Simulation summary

Q: What does PBE give for V6SnSb [Pm-3]?
A: The density of states within about 0.2 eV of the Fermi level is 0.966 states/eV per atom, the shear modulus (Hill average) is 60.78 GPa, the Young's modulus (Hill average) is 162.8 GPa, the elastic constant C11 is 294.4 GPa, the elastic constant C12 is 106.0 GPa and the elastic constant C44 is 44.99 GPa.

Q: What does r2SCAN give for Hf2ZrTiSi4 [Pm] (+1.5% shear strain between [010] and [001])?
A: The density of states within about 0.2 eV of the Fermi level is 0.235 states/eV per atom.

Task: estimate the PBEsol result for SrPdO2 [P4/mmm] (on the lattice of BaPdO2) (remark: doubtful).
Answer: density of states within about 0.2 eV of the Fermi level 0.608 states/eV per atom

Q: What does PBE give for MgCuO2 [P-6m2]?
A: The density of states within about 0.2 eV of the Fermi level is 0.451 states/eV per atom, the mean Fermi velocity is 2.911 10⁵ m/s and the spin polarisation near the Fermi level is 9.83 %.

Q: What does LDA give for Al4NSb3 [Amm2] (remark: doubtful)?
A: The density of states within about 0.2 eV of the Fermi level is 0.253 states/eV per atom.

Q: What does r2SCAN give for Pb2Ga2S5 [P-3m1]?
A: The density of states within about 0.2 eV of the Fermi level is 0.048 states/eV per atom.

Task: estimate the PW91 result for NbMo2 [I4/mmm].
Answer: density of states within about 0.2 eV of the Fermi level 0.501 states/eV per atom and mean Fermi velocity 7.531 10⁵ m/s

Task: estimate the LDA result for MoN [P6_3/mmc] (remark: doubtful: the average over energy may be far from the value at the Fermi level itself, and can even change the other way).
Answer: density of states within about 0.2 eV of the Fermi level 0.392 states/eV per atom

Q: What does SCAN give for LaYTi2O6 [Pm]?
A: The density of states within about 0.2 eV of the Fermi level is 0.172 states/eV per atom, the spin polarisation near the Fermi level is 99.99 % and the largest spin moment on one atom is 0.810 μB.

Task: estimate the optB88-vdW result for AgInPI [R3m] (in the unit cell of NaInPI).
Answer: density of states within about 0.2 eV of the Fermi level 0.273 states/eV per atom and mean Fermi velocity 5.432 10⁵ m/s

Q: What does LDA give for tetragonal CsO2 (-3.6% (001) biaxial strain)?
A: The density of states within about 0.2 eV of the Fermi level is 2.010 states/eV per atom, the mean Fermi velocity is 1.138 10⁵ m/s, the energy relative to the unstrained cell is 16.18 meV/atom and the mean in-plane stress, positive in tension is -3.801 GPa.

Task: estimate the LDA result for BaCo2CN [Fmmm] (+3% biaxial strain in (001), no Poisson relaxation).
Answer: density of states within about 0.2 eV of the Fermi level 0.578 states/eV per atom

Q: What does r2SCAN give for face-centered cubic Ru?
A: The density of states within about 0.2 eV of the Fermi level is 1.038 states/eV per atom and the mean Fermi velocity is 7.046 10⁵ m/s.

Q: What does PBE+D3 give for rhombohedral Sb (+2.4% biaxial strain in (0001), no Poisson relaxation) (remark: doubtful: the k-mesh, or the interpolation on it, may be too coarse)?
A: The density of states within about 0.2 eV of the Fermi level is 0.058 states/eV per atom.

Q: What does PBE give for rock-salt ZrN [Fm-3m]?
A: The density of states within about 0.2 eV of the Fermi level is 0.337 states/eV per atom, the mean Fermi velocity is 10.10 10⁵ m/s, the shear modulus (Hill average) is 147.3 GPa, the Young's modulus (Hill average) is 369.4 GPa, the elastic constant C12 is 111.1 GPa and the elastic constant C44 is 116.2 GPa.
As measured, ZrN (Fm-3m) has a shear modulus of 157 GPa (cubic rocksalt), a Young's modulus of 510 GPa (fcc), a C12 of 88 GPa (rock salt) and a C44 of 138 GPa (295 K, neutron scattering).

Q: What does WC give for B1 GeC (-3% (001) biaxial strain)?
A: The density of states within about 0.2 eV of the Fermi level is 0.394 states/eV per atom and the mean Fermi velocity is 6.806 10⁵ m/s.

Task: estimate the PBEsol result for fluorite-type SnO2 (remark: doubtful).
Answer: density of states within about 0.2 eV of the Fermi level 0.028 states/eV per atom

Q: What does TPSS give for WNiP2 [P-3m1]?
A: The density of states within about 0.2 eV of the Fermi level is 0.237 states/eV per atom.

Q: What does LDA give for PdPtCo2O4 [C2/m] (+1% (010) biaxial strain)?
A: The density of states within about 0.2 eV of the Fermi level is 0.183 states/eV per atom and the mean in-plane stress, positive in tension is 5.524 GPa.

Q: What does PBEsol give for CoNi2Cu [P2/m] (-3.6% biaxial strain in (010), no Poisson relaxation)?
A: The density of states within about 0.2 eV of the Fermi level is 1.213 states/eV per atom, the mean Fermi velocity is 2.497 10⁵ m/s, the spin polarisation near the Fermi level is -71.34 %, the largest spin moment on one atom is 1.623 μB and the energy relative to the unstrained cell is 52.52 meV/atom.

Q: What does AM05 give for RuCoSi4 [P4/mmm]?
A: The density of states within about 0.2 eV of the Fermi level is 0.411 states/eV per atom.

Q: What does PW91 give for a sheet of Ca2FeO3Cl (strained +2% along both in-plane axes) (remark: doubtful)?
A: The density of states within about 0.2 eV of the Fermi level is 0.216 states/eV per atom and the spin polarisation near the Fermi level is -61.35 %.

Task: estimate the PBE result for VNbCN [R3m].
Answer: density of states within about 0.2 eV of the Fermi level 0.443 states/eV per atom and mean Fermi velocity 4.453 10⁵ m/s

Q: What does SCAN give for ordered Sn0.6Si0.4 [R3m] (remark: doubtful)?
A: The density of states within about 0.2 eV of the Fermi level is 0.115 states/eV per atom.

Task: estimate the PBEsol result for Pd2Au [Immm] (shear strain of +2.25% between the [100] and [010] directions).
Answer: density of states within about 0.2 eV of the Fermi level 1.322 states/eV per atom, energy relative to the unstrained cell 1.934 meV/atom and shear stress 1.795 GPa

Task: estimate the LAK result for NiAs-type PtSn (under uniaxial strain of -1.5% in the [0001] direction, other dimensions fixed).
Answer: density of states within about 0.2 eV of the Fermi level 0.329 states/eV per atom and mean Fermi velocity 11.05 10⁵ m/s

Task: estimate the PBE result for Pt2CuAl [P4/mmm].
Answer: density of states within about 0.2 eV of the Fermi level 0.188 states/eV per atom and mean Fermi velocity 6.018 10⁵ m/s

Q: What does optB88-vdW give for WHfS3Se [P3m1]?
A: The density of states within about 0.2 eV of the Fermi level is 0.261 states/eV per atom.

Task: estimate the PBEsol result for ordered Hf0.5Zr0.5N [P-6m2] (ε_[1-100] = +0.8%, uniaxial).
Answer: density of states within about 0.2 eV of the Fermi level 0.256 states/eV per atom, energy relative to the unstrained cell 1.024 meV/atom and uniaxial stress, positive in tension 3.710 GPa

Task: estimate the PBEsol result for KTiPCl [R3m] (remark: doubtful).
Answer: density of states within about 0.2 eV of the Fermi level 0.477 states/eV per atom and spin polarisation near the Fermi level 85.00 %

Q: What does r2SCAN give for NbC [Fm-3m] (on the lattice of VC)?
A: The density of states within about 0.2 eV of the Fermi level is 0.275 states/eV per atom, the mean Fermi velocity is 10.01 10⁵ m/s, the shear modulus (Hill average) is 348.1 GPa, the Young's modulus (Hill average) is 901.9 GPa, the elastic constant C11 is 1613 GPa and the elastic constant C12 is 295.8 GPa.
In the lab, unstrained NbC (cubic, Fm-3m) shows a shear modulus of 200 GPa (293 K) and a Young's modulus of 500 GPa (300 to 700 K).

Task: estimate the PBE result for IrNiGeSi [Pmn21] (on the lattice of IrPtGeSi).
Answer: density of states within about 0.2 eV of the Fermi level 0.233 states/eV per atom